Computed values

Formula, Symmetry, System, Method, Remark, Highest Γ-point phonon frequency [cm^-1], experiment
BiISr2, R-3m, -, PET-OMat-S (machine-learned potential), without LO-TO splitting, 124, -
Cs2AgBiBr6, Fm-3m, -1.2% biaxial strain in the (001) plane, DFT (PBEsol), without LO-TO splitting, 181, "unstrained Cs2AgBiBr6 (Fm-3m): highest zone-centre phonon 177.3 cm⁻¹ (single crystal, multi-wavelength Raman spectroscopy)"
Bi4Ta3, I4/mmm, -, MACE-MPA-0 (machine-learned potential), without LO-TO splitting, 103, -
Sr3Fe2PbO9, P-3m1, -, PET-OMat-S (machine-learned potential), without LO-TO splitting, 669, -
InLiO2, R-3m, -, DFT (PBEsol), without LO-TO splitting, 811, -
AlCuFeTi, F-43m, -, DFT (r2SCAN), without LO-TO splitting, 327, -
AgInS, R-3m, -, PET-OMat-S (machine-learned potential), without LO-TO splitting, 331, -
Ga3Ni12Os, P4/mmm, -, MACE-MPA-0 (machine-learned potential), without LO-TO splitting, 249, -